First-principles data

Compound & Space group & Theory & Result & expt. \\
\hline
NH$_4$H$_2$PO$_2$ & Cmme, No. 67 & r²SCAN+D4 & atomic volume 8.2 Å³ per atom & volume = 8.51 Å³/atom (diffraction) \\
TiNbAs & I4/mmm & r2SCAN meta-GGA & G-modulus 71 GPa; E 186 GPa & - \\